First-principles data

MgZrO₃ (R-3c) by DFT (PBEsol) => atomic volume 12.0 Å³/atom
Ta₂Zr₂Ru (I4/mmm) by PBEsol+DMFT => maximum dynamically screened moment of a d shell in the paramagnetic state 0.102 μB, max. d-shell μ_inst 1.500 μB, mass enhancement factor 1.018
SrRu₃Ga₂ (P6/mmm) by hybrid DFT (HSE06) (remark: doubtful) => lowest ω_opt(Γ) (< 0 if imaginary) 77.57 cm^-1
W₂Ru₃PtNi₂ (Fmmm) by PET-OMat-S (machine-learned potential) => atomic volume 13.8 Å³/atom
Co4CdInGe4 (C2/m) by hybrid DFT (HSE06) => atomic volume 14.8 Å³/atom
chalcopyrite LiInSe₂ by DFT (r2SCAN) => formation enthalpy -1.05 eV/atom
MgSnO₃ (Cmcm) by HSE06+BSE => refractive index n at 589 nm with electron-hole interaction 1.995
CuAlSnS₄ (I-4) by HISS (remark: without LO-TO splitting) => highest-frequency Γ mode without LO–TO splitting 458 cm^-1
SrCdOSe (P6₃mc), using the BaCdOSe cell parameters by DD-RSH-CAM => calculated band gap 2.98 eV
In₄PAs₂Sb (R3m) by GFN1-xTB (tight binding) => atomic volume 29.2 Å³/atom
akimotoite (MgSiO3) (R-3), +4.5% uniaxial strain along [0001] by DFT (PBEsol) => atomic volume 9.1 Å³/atom [expt.: unstrained MgSiO3 (R-3): volume = 8.75 Å³/atom (diffraction)]
RbCs₄AuP₂ (R-3m) by HSE03 => m_e* 0.25 m_0
ordered Zr₀.₇₅Ti₀.₂₅O₂ (P-43m) by DFT (PBEsol) => atomic volume 10.8 Å³/atom
Li₂Sc₂STe₃ (C2) by r²SCAN+D3(BJ)-ATM (remark: doubtful) => hole effective mass (harmonic mean over directions) 2.181 m_0
Ta₂WAl₉ (Fmmm) by MS2 => DOS near E_F (about ±0.4 eV) 0.324 states/eV per atom
AlSeCl (P3m1) by HSE06+D3 => ω_max(Γ) of the simulation cell 577.9 cm^-1
BeZn₄S₃Te₂ (R3m) by hybrid DFT (HSE06) => calculated smallest valence-to-conduction band gap at the same k-point 1.393 eV
Ti5Ga (Cmmm) by DFT (PBEsol) => DOS near E_F (about ±0.2 eV) 1.257 states/eV per atom, Hill shear modulus 47.45 GPa, Young's modulus (Voigt–Reuss–Hill average) 126.0 GPa, Hill-averaged Poisson ratio 0.328, longitudinal wave velocity of the polycrystalline aggregate 5.894 km/s, transverse elastic wave velocity in the polycrystal 2.983 km/s
Sc2Zr2FeRuCo2 (I4mm) by AM05 => formation enthalpy -0.37 eV/atom
Cs₂CaCdP₂ (P-4m2) by DFT (r2SCAN) => cell length a 4.764 angstrom, unit cell dimension c 8.447 angstrom, ρ 4.160 g/cm^3, mean distance to the closest neighbouring atom 3.113 angstrom
InB₃N₄ (P-43m) by GFN1-xTB (tight binding) => m_e* 0.65 m_0
InAl₆N₇ (R3m), +0.5% [0001] uniaxial strain by r²SCAN+D3(BJ) => atomic volume 11.0 Å³/atom
CoNi₃F₄Br₄ (Cm) by hybrid DFT (HSE06) (remark: not the ground state) => total magnetic moment per atom 0.75 μB/atom
Ag5In (C2/m) by hybrid DFT (HSE06) (remark: without LO-TO splitting) => highest-frequency Γ mode without LO–TO splitting 154 cm^-1
NbPt₂ (P6/mmm), at a pressure of 12 GPa by vdW-DF-cx => atomic volume 15.2 Å³/atom [expt.: NbPt2 (Immm) at ambient pressure: volume = 15.60 Å³/atom (diffraction)]
Ni₂AuCd (P4/mmm), uniaxial ε_[100] = +1%, ε_⊥ = 0 by DFT (PBEsol) => DOS near E_F (about ±0.2 eV) 0.980 states/eV per atom, Fermi velocity averaged over the Fermi surface 2.873 10⁵ m/s, strain energy per atom 0.984 meV/atom, uniaxial stress (tension positive) 2.278 GPa
SrZn₂Cl₆ (C2/m) by SevenNet-0+D3(BJ) (machine-learned potential) => ω_max(Γ) of the simulation cell 335.2 cm^-1
Zr2AlC (P63/mmc), on the lattice of Ti2AlC by hybrid DFT (HSE06) => DOS near E_F (about ±0.2 eV) 0.336 states/eV per atom
BeCu₂SnTe₄ (I-4), -2.4% [100] uniaxial strain by PBEsol+D3(BJ) => strain energy per atom 2.073 meV/atom, uniaxial stress (tension positive) -1.045 GPa
Ca₂PSb₂ (Immm) by DFT (r2SCAN) => atomic volume 26.2 Å³/atom
InAl₂AsSb₂ (P3m1) by DFT (PBEsol) => formation enthalpy -0.13 eV/atom
TiCrNiAl (F-43m) by hybrid DFT (HSE06) (remark: doubtful: it includes the strain energy of another functional's geometry) => formation enthalpy -0.36 eV/atom